Crystal  Space group  Case  measured  Theory  Result
NiTi2V2N3  #11  -  -  r2SCAN  energy of formation -1.4 eV/atom
NbP  #187  -  -  r2SCAN  volume 16 Å³/atom
CuNiF8  #5  -  -  r2SCAN  energy of formation -1.4 eV/atom
Ca2GaSnN3  P-1  -  -  r2SCAN  density 4.84 g/cm³; energy above competing phases 59 meV/atom; cohesive energy 4.23 eV/atom
ZnNiSb2O5  P1  -  -  r²SCAN+U+rVV10  volume 14 Å³/atom
K3BiO4  #13  (021)-oriented surface  -  r2SCAN  surface energy 0.4 J/m2
SbI2Cl  P1  -  -  r²SCAN+rVV10  volume 39 Å³/atom
Co3Pt4Sb  I4/mmm  -  -  r²SCAN with spin-orbit coupling in second variation  orbital moment of the most magnetic atom in r2SCAN 0.033 μB
HgNiSe2  #12  -  -  r²SCAN+rVV10  computed band gap 0.0 eV
AgMgCdInTe4  #82  -  -  HSE06  computed band gap 1.6 eV
In5Al7O18  #17  -  -  HSE06  computed band gap 4.3 eV
cubic SrRuO3  Pm-3m  -  SrRuO3 (Pnma): bulk modulus 171.7 GPa (polycrystal, 97% dense, ultrasonic pulse-echo)  r2SCAN  bulk modulus 184 GPa
Sr2ZnSiS5  Pbca  -  -  r²SCAN+rVV10  volume 23 Å³/atom
Ta2N  #141  -  Ta2N (P63/mmc): density 15.6 g/cm³ (300 K, bulk material), cohesive energy 7.98 eV per atom (atomization enthalpy at 298 K, thermochemical cycle)  r2SCAN  density 15.83 g/cm³; cohesive energy 7.84 eV/atom; states at Fermi level 0.363 per eV per atom
ordered Mg0.25Zn0.75S  #215  -  Mg0.25Zn0.75S (alloy, P63mc): band gap 3.95 eV (film, 300 K, optical transmission)  HSE06  computed band gap 3.6 eV
Bi4Se5  #123  -  -  r²SCAN+rVV10  energy of formation -0.2 eV/atom